DFT results

InSbSe (space group Cm, no. 8) was studied in r2SCAN+rVV10, where its theoretical band gap Eg equals 1.2 eV. BaB4S7 (space group Pmn21, no. 31) was studied in r²SCAN, where its theoretical band gap Eg equals 3.2 eV. Measurements on KBiP2S6 (P21) find an optical gap of 2.3 eV (give or take 0.1, at room temperature, by diffuse reflectance, on a powder). KBiP2S6 (space group P21) was studied in r²SCAN, where its theoretical band gap Eg equals 2.5 eV. Ag6ZrF12 (space group R-3, no. 148) was studied in r²SCAN, where its theoretical band gap Eg equals 0.0 eV. AgCuGeSe3 (space group Cc, no. 9) was studied in r²SCAN, where its theoretical band gap Eg equals 0.1 eV. When NiBr2 (R-3m) is measured, the band gap is 3.5 eV (single crystal, 100 K, photoconductivity). nickel(II) bromide (NiBr2) (space group R-3m, no. 166) was studied in r2SCAN+U+rVV10, where its theoretical band gap Eg equals 2.5 eV. Within r²SCAN, Ca3In2P4 (space group Pnnm, no. 58) is found to have a theoretical band gap Eg of 1.1 eV. FeGeF6 (space group P-1, no. 2) was studied in r2SCAN+U, where its theoretical band gap Eg equals 2.9 eV. Experiment gives YbNbO4 (C2/c) a band gap of 4.9 eV (monoclinic fergusonite, powder, UV-vis diffuse reflectance). Within r²SCAN, ytterbium niobate (YbNbO4) (space group C2/c, no. 15) is found to have a theoretical band gap Eg of 0.9 eV. In experiments on MgB7 (Imma), the band gap is 1.9 eV (single crystal, UV-vis spectroscopy). Within r²SCAN, magnesium heptaboride (MgB7) (space group Imma, no. 74) is found to have a theoretical band gap Eg of 1.7 eV. Experimentally, Te (P3121) has a band gap of 0.33 eV. Within r2SCAN+rVV10, tellurium-I is found to have a theoretical band gap Eg of 0.3 eV. Mg4ZrN4 (space group P-1, no. 2) was studied in r²SCAN, where its theoretical band gap Eg equals 1.9 eV.